HSE gives In5Al2N3As4 [R3m] a calculated band gap of 0.00 eV.
N12-SX gives Ga₂InPAs₂ [P3m1] ((0001) biaxial strain, ε = -3%) a calculated band gap of 1.13 eV.
v2-sregTM gives ScRhIn₅ [P4/mmm] a calculated band gap of 0.00 eV.
PBEsol+DMFT predicts that RuNi₃ [Pm-3m] has a calculated band gap of 0.00 eV.
N12-SX gives CuHg₂GaS₄ [I-42m] a calculated band gap of 1.07 eV.
GGA-PBEsol predicts that ZrMoSi [Pnma] ((001) biaxial strain, ε = +0.75%) has a calculated band gap of 0.00 eV.
When unstrained Ti (P63/mmc) is measured, the band gap is 0 eV (a metal, no gap). HSEsol gives titanium [P6/mmm] ([11-20]–[1-100] shear strain: +3.6%) a calculated band gap of 0.00 eV.
vdW-DF-cx predicts that LaZn2GeP [Cmcm] has a calculated band gap of 0.00 eV.
rVV10 gives C₁₈H₁₅ClF₃NO [P1] (remark: doubtful: the cell isn't fully relaxed) a calculated band gap of 3.34 eV.
HSE06+D3(BJ) gives TaMoReSe6 [Cm] (+0.75% shear strain between [001] and [010]) a calculated band gap of 0.98 eV.
Measurements on unstrained WSnO4 (α (orthorhombic), Pnna) find a band gap of 1.7 eV (indirect, approximate). r²SCAN predicts that orthorhombic WSnO₄ ([001]–[100] shear strain: +1.5%) has a calculated band gap of 1.32 eV.
DD-RSH-CAM predicts that Pb₃In₄O₉ [R32] has a calculated band gap of 3.38 eV.